formula, space group, case, theory, remark, result, experimental value
CoCrS2Br2, -, "sheet, +1% biaxial strain in its plane", revPBE, -, maximum atom-resolved spin moment 2.776 μ_B, -
CrTaO4, "I41md, tetragonal", magnetic ordering: ferromagnetic, mBJ, -, maximum atom-resolved spin moment 2.752 μ_B, -
LaFe3O6, "P3m1, trigonal", -, HSE, not the ground state, maximum atom-resolved spin moment 4.081 μ_B, -
Rb3FeF5, P4/mbm, -, PBE+U, -, maximum atom-resolved spin moment 3.770 μ_B, -
LaBiFe2O6, R3, -, DFT-LDA, -, maximum atom-resolved spin moment 3.859 μ_B, -
CoAl2O4 spinel, -, in the CoFe2O4 lattice, WC, -, maximum atom-resolved spin moment 2.551 μ_B, "unstrained CoAl2O4 (spinel, Fd-3m): ordered moment = 1.9 μB (for Co, collinear, along [001])"
KFeSe2, "C2/c, monoclinic", -, DFT-LDA, -, maximum atom-resolved spin moment 2.862 μ_B, "ordered moment = 3 μB (powder, for Fe, neutron diffraction)"
NiTiCl6, R3, +1.5% biaxial strain in the (0001) plane, rev-vdW-DF2, -, maximum atom-resolved spin moment 1.395 μ_B; E_strain 1.222 meV atom⁻¹; mean in-plane stress (negative in compression) 0.928 GPa, -
CsMnI3, P63/mmc, -3.6% biaxial strain in the (0001) plane, PBE+U, -, maximum atom-resolved spin moment 4.566 μ_B, "unstrained CsMnI3 (P63/mmc): ordered moment = 3.7 μB (powder, for Mn, neutron diffraction)"
AuInMn3O8, "Cm, monoclinic", -, vdW-DF-cx, -, maximum atom-resolved spin moment 2.761 μ_B, -
CuFe11O17, "Cm, monoclinic", -, r²SCAN, -, maximum atom-resolved spin moment 4.060 μ_B, -
K2MgCrF6, "I4/mmm, tetragonal", at p = 5 GPa, GGA-PBEsol, -, maximum atom-resolved spin moment 3.442 μ_B, -
Sr2TiRuO6, "P4/mmm, tetragonal", at p = 10 GPa, r²SCAN, -, maximum atom-resolved spin moment 1.414 μ_B, -
MnP-type FeP, -, (010) in-plane biaxial strain of -3%, GGA-PBE, -, maximum atom-resolved spin moment 0.585 μ_B; mean in-plane stress (negative in compression) -12.53 GPa, "unstrained FeP (MnP-type orthorhombic, helimagnetic, Pnma): ordered moment = 0.37 μB (for Fe, neutron diffraction)"
FeSiO3, C2/c, spins ferromagnetic, GGA-PBEsol, -, maximum atom-resolved spin moment 3.549 μ_B, -
VFe6Ge6, "P6/mmm, hexagonal", -, GGA-PBE, -, maximum atom-resolved spin moment 1.950 μ_B, -
Sr3Mn2SbO8, "Pmm2, orthorhombic", -, r²SCAN, -, maximum atom-resolved spin moment 3.420 μ_B, -
TiCl2, "Fm-3m, cubic", -, DFT-LDA, -, maximum atom-resolved spin moment 1.884 μ_B, -
MgV2O4, I41/amd, "+1% biaxial strain in the (001) plane, other dimensions held", GGA-PBEsol, "doubtful: differences from other cells or methods may come from unequal k-meshes, smearings or other settings", maximum atom-resolved spin moment 1.285 μ_B, "unstrained MgV2O4 (I41/amd): ordered moment = 0.7 μB (for V, neutron diffraction)"
VSeTe, -, sheet, DFT-LDA, -, maximum atom-resolved spin moment 0.648 μ_B, -
Pb3PdVO6, "R-3c, rhombohedral", -, PBE+U, -, maximum atom-resolved spin moment 1.550 μ_B, -
sidorenkite (Na3MnCPO7), -, -, mBJ, -, maximum atom-resolved spin moment 4.589 μ_B, -
double perovskite Ba2NiMoO6, -, -, r²SCAN, -, maximum atom-resolved spin moment 1.680 μ_B, "ordered moment = 2.04 μB (for Ni, by neutron diffraction, on a powder)"
Ca2LaRuO6, "R-3, rhombohedral", in the Sr2LaRuO6 lattice, AM05, -, maximum atom-resolved spin moment 1.885 μ_B, -